{"compound": "Fe3GaC", "space_group": "R-3m, No. 166", "method": "r²SCAN, from the Fermi surface", "mean free-carrier plasma frequency ωpl [eV]": 1.69}
{"compound": "Mg3PdZn3Al2", "space_group": "P-62m", "method": "r²SCAN, from the optical spectrum", "ħω_p (Drude) [eV]": 5.90}
{"compound": "NaSnSbTe3", "space_group": "P3m1, No. 156", "method": "r²SCAN+rVV10", "crystallographic density Dx [g/cm3]": 5.68, "decomposition energy (negative if stable) [meV atom⁻¹]": 0, "E_coh [eV atom⁻¹]": 2.93}
{"compound": "MnSbTe2Br", "space_group": "P3m1, No. 156", "method": "r²SCAN+rVV10", "site magnetic moment (max.) [μB]": 4.47, "μ_0M_s [T]": 0.00, "E(lowest non-FM order) − E(FM) [meV per magnetic atom]": -1}
{"compound": "Li2MoO3(TeO3)", "space_group": "R3", "method": "r²SCAN+rVV10", "crystallographic density Dx [g/cm3]": 4.81, "decomposition energy (negative if stable) [meV atom⁻¹]": 48, "E_coh [eV atom⁻¹]": 4.81, "experiment": "Li2MoO3(TeO3) (P21/c): density 4.548 g/cm³ (X-ray density, X-ray structure determination)"}
{"compound": "NbO2(ClO2)", "space_group": "P21/m, No. 11", "method": "r²SCAN+rVV10", "min. optical phonon freq. [cm-1]": 71, "top of the phonon spectrum at Γ with the LO–TO correction applied [cm-1]": 979, "total hyperbolic bandwidth [cm-1]": 673, "ω_min of the polar optical modes [cm-1]": 97}
{"compound": "Mg2RhSb", "space_group": "F-43m, No. 216", "method": "r2SCAN meta-GGA", "volume [Å^3/atom]": 17.9}
{"compound": "NaNdS2", "space_group": "R-3m, No. 166", "method": "Boltzmann equation in r²SCAN", "coherence fraction κC/(κP + κC) at 300 K from r2SCAN BTE calculations [%]": 3, "average lattice thermal conductivity at 300 K from the Boltzmann transport equation with r2SCAN [W m⁻¹ K⁻¹]": 3.36, "κph anisotropy (most conductive over least conductive direction) at T = 300 K in r2SCAN": 2.3, "minimum over directions of the r2SCAN lattice thermal conductivity (LTC) at 300 K [W m⁻¹ K⁻¹]": 1.78, "mode-averaged phonon linewidth normalized by frequency at 300 K with the r2SCAN meta-GGA [%]": 2.6}
{"compound": "aluminum orthovanadate", "space_group": "P2/c, No. 13", "method": "r²SCAN+rVV10", "static dielectric constant": 31.1}
{"compound": "Tl2Mo3Te3", "space_group": "Cmcm, No. 63", "method": "r²SCAN+rVV10", "crystallographic density Dx [g/cm3]": 8.53, "E_coh [eV atom⁻¹]": 4.00, "DOS at the Fermi level [per eV per atom]": 0.537}
{"compound": "FeOCl-type zirconium nitride bromide", "method": "r2SCAN meta-GGA", "formation energy per atom [eV atom⁻¹]": -1.89}
{"compound": "silver(I) selenite", "space_group": "Cm, No. 8", "method": "r2SCAN meta-GGA", "conduction-band effective mass [m_0]": 2.07}
{"compound": "K5Nb4SbO15", "space_group": "Cm, No. 8", "method": "at 0 K, r²SCAN", "largest clamped electro-optic coefficient [pm/V]": 99.84, "constant-strain EO figure of merit n³r in the most favorable direction [pm/V]": 1109.4, "highest ratio of constant-strain n³r to relative permittivity along the field [pm/V]": 10.86}
{"compound": "neodymium orthovanadate", "space_group": "I41/amd, No. 141", "method": "r2SCAN meta-GGA", "static dielectric constant": 10.6, "experiment": "static permittivity 12 (polycrystal, 96% dense, microwave dielectric measurement)"}
{"compound": "Tl3MoO4(HTeO3)·2H2O", "space_group": "P1, No. 1", "method": "HSE06 hybrid DFT", "calculated Eg [eV]": 4.04}
{"compound": "LiMg4In", "space_group": "Cmmm, No. 65", "method": "r2SCAN meta-GGA", "calculated Eg [eV]": 0.00}
{"compound": "B2 silver(I) bromide", "method": "r²SCAN, of the electrons alone", "optical index n": 2.414, "birefringence δ": 0.000, "experiment": "AgBr (Fm-3m): refractive index 2.2 (at 10000 nm)"}
{"compound": "Mg2PbAs2", "space_group": "P-3m1", "method": "r²SCAN+rVV10", "crystallographic density Dx [g/cm3]": 5.55, "decomposition energy (negative if stable) [meV atom⁻¹]": 10, "E_coh [eV atom⁻¹]": 3.12}
{"compound": "Sr4Al6O11Te", "space_group": "Cm, No. 8", "method": "r²SCAN with independent particles and HSE06's gap, at 589 nm", "Δn at 589 nm (for hν < direct Eg)": 0.025, "index of refraction at λ = 589 nm (if hν is below the direct bandgap)": 1.84}
{"compound": "ZrNiPt2", "space_group": "P4/mmm, No. 123", "method": "r2SCAN meta-GGA", "electrical resistivity of a square nanowire 8 nm wide at 300 K (r2SCAN) [μΩ cm]": 38.0}
{"compound": "Li4ZrPt3Au2", "space_group": "P4/mmm, No. 123", "method": "r²SCAN, from the optical spectrum", "ħω_p (Drude) [eV]": 5.25}
{"compound": "TlReO4", "space_group": "I41/a", "method": "r²SCAN+rVV10", "DOS effective mass of electrons mde [m_0]": 4.53, "smallest principal value of the conduction-band effective mass tensor [m_0]": 0.94, "maximum directional electron effective mass [m_0]": 11.97, "splitting between the lowest and next conduction bands at the conduction band minimum [eV]": 0.55, "density of states effective mass of holes mdh [m_0]": 4.32, "mh* along the lightest direction [m_0]": 1.22}
{"compound": "MgTcP", "space_group": "P4/nmm, No. 129", "method": "r2SCAN meta-GGA", "direction-averaged CLTE at 300 K (full QHA with r2SCAN) [×10⁻⁶ K⁻¹]": 9.0, "absolute ratio of negative- to positive-Grüneisen mode contributions to thermal expansion at 300 K, calculated with r²SCAN [%]": 0.0}
{"compound": "YGaGe", "space_group": "P-6m2, No. 187", "method": "r2SCAN meta-GGA", "formation energy per atom [eV atom⁻¹]": -0.69}
{"compound": "FeGeSe2", "space_group": "Aem2, No. 39", "method": "r2SCAN meta-GGA", "site magnetic moment (max.) [μB]": 3.10, "μ_0M_s [T]": 0.00, "E(lowest non-FM order) − E(FM) [meV per magnetic atom]": -284.1}
{"compound": "α-yttrium sulfide fluoride", "space_group": "P4/nmm, No. 129", "method": "r2SCAN meta-GGA", "crystallographic density Dx [g/cm3]": 4.78, "decomposition energy (negative if stable) [meV atom⁻¹]": -17, "E_coh [eV atom⁻¹]": 6.00, "experiment": "density 4.79 g/cm³ (tetragonal PbFCl type, X-ray density)"}
{"compound": "NbOF3", "space_group": "Cm", "method": "r²SCAN+rVV10", "remark": "without LO-TO splitting", "highest Γ-point phonon frequency [cm-1]": 776}
{"compound": "Li2MoF4", "space_group": "C2/m, No. 12", "method": "r²SCAN+U", "net spin moment [μB per atom]": 0.00}
{"compound": "scandium(II) iodide", "space_group": "P-3m1, No. 164", "system": "wavelength: 633, thickness: 10", "method": "PBEsol, for the best-conducting or the mean polarisation", "lowest plasmon energy for the electric field along the most conductive direction or averaged over directions [eV]": 1.59, "photon energy at which the imaginary part of the interband dielectric function reaches 1 (highest-conductivity polarization or polarization average) [eV]": 0.46}
{"compound": "molybdenum boron carbide", "space_group": "Cmcm, No. 63", "method": "r2SCAN meta-GGA", "volume [Å^3/atom]": 10.3}
{"compound": "Cs2CaF4", "space_group": "I4/mmm, No. 139", "method": "r2SCAN meta-GGA", "volume [Å^3/atom]": 21.4}
{"compound": "SrBr2O4", "space_group": "Fddd, No. 70", "system": "gap: HSE06, wavelength: 589, thickness: 500", "method": "r²SCAN with independent particles and HSE06's gap, at 589 nm", "index of refraction at λ = 589 nm (if hν is below the direct bandgap)": 1.97, "Δn at 589 nm (for hν < direct Eg)": 0.495}